First-principles data

Crystal & Space group & Case & Functional & Remark & Result & measured \\
\hline
Ga2AlP3 & Imm2 & - & DFT-PBE & - & volume 21 Å³ per atom & - \\
Li3Ti8O16 & P-4m2 & +1.5% uniaxial strain along [001] & optB88-vdW & - & density of states within about 0.4 eV of the Fermi level 0.291 states/eV per atom & - \\
AlNbMo2 & Fm-3m & - & DFT-r2SCAN & - & calculated band gap 0.0 eV & - \\
Fe$_{3}$RuC$_{4}$ & No. 146 & strained +3.38% in shear between [11-20] and [1-100] & DFT-PBEsol & - & energy relative to the unstrained cell 4.289 meV/atom; shear stress 4.635 GPa & - \\
NbGaBa$_{2}$O$_{6}$ & No. 25 & - & DFT-PBE & - & density 6.486 g/cm³; mean distance to the nearest neighbour 2.141 Å; lattice constant a 4.050 Å; lattice constant b 8.259 Å; lattice constant c 4.082 Å; mean distance from the Nb site to its 5 nearest neighbours 1.984 Å & - \\
NiFe$_{2}$ & No. 139 & (001) biaxial strain, ε$_{∥}$ = +1.6%, ε$_{⊥}$ = 0 & MACE-MPA-0 (machine-learned potential) & - & energy relative to the unstrained cell 6.368 meV/atom; mean in-plane stress, positive in tension 5.316 GPa & - \\
cubic HfSrO$_{3}$ & No. 221 & at 6 gigapascals & PBE0@PBE & - & calculated smallest direct gap 6.570 eV & HfSrO3 (Pnma): band gap = 6.1 eV (film, spectroscopic ellipsometry) \\
Ca$_{2}$OCl$_{2}$ & No. 65 & - & DFT-PBEsol & - & energy of formation -2.5 eV per atom & - \\
VTa$_{4}$CN$_{4}$ & No. 8 & -1.5% [001] uniaxial strain & DFT-r2SCAN & - & density of states within about 0.2 eV of the Fermi level 0.389 states/eV per atom; energy relative to the unstrained cell 3.960 meV/atom; uniaxial stress, positive in tension -7.729 GPa & - \\
Sn$_{3}$Si$_{5}$ & No. 215 & +2.4% [111] uniaxial strain & MACE-MPA-0 (machine-learned potential) & without LO-TO splitting & top optical phonon 363 cm⁻¹ & - \\
ZrO2 & P42/nmc & +2.4% uniaxial strain along [110] & DFT-r2SCAN & - & mean electron mass 0.80 electron masses & - \\
L10 FeNi & No. 123 & +2.4% (001) biaxial strain & DFT-PBEsol & - & lattice constant a 2.535 Å; lattice constant c 3.457 Å; density 8.560 g/cm³; mean distance to the nearest neighbour 2.490 Å; shortest distance from Ni to its first shell of neighbours 2.490 Å; longest distance from Ni to its first shell of neighbours 2.535 Å & unstrained FeNi (tetrataenite, P4/mmm): density = 8.275 g/cm³ (calculated from cell); unstrained FeNi (tetrataenite, tetraauricupride type, P4/mmm): a = 2.533, c = 3.582 Å (primitive tetragonal cell, Z=1) \\
Zn2SSe & Pmn21 & - & DFT-r2SCAN & - & lattice constant a 3.901 Å; lattice constant b 6.765 Å; lattice constant c 6.403 Å; density 4.753 g/cm³; mean distance to the nearest neighbour 2.362 Å; shortest distance from Zn to its first shell of neighbours 2.332 Å & - \\
ZrSn3S8 & - & sheet, +1.2% biaxial strain in its plane & DFT-PBE & - & ionization potential 6.8 eV & - \\
TlInTeSe & No. 46 & - & SevenNet-l3i5 (machine-learned potential) & - & energy of formation -0.5 eV per atom & - \\
rhombohedral TiBaO$_{3}$ & - & +1.6% [0001] uniaxial strain & CHGNet 0.3.0+D3(BJ) (machine-learned potential) & - & energy relative to the unstrained cell 2.272 meV/atom; uniaxial stress, positive in tension 3.268 GPa & - \\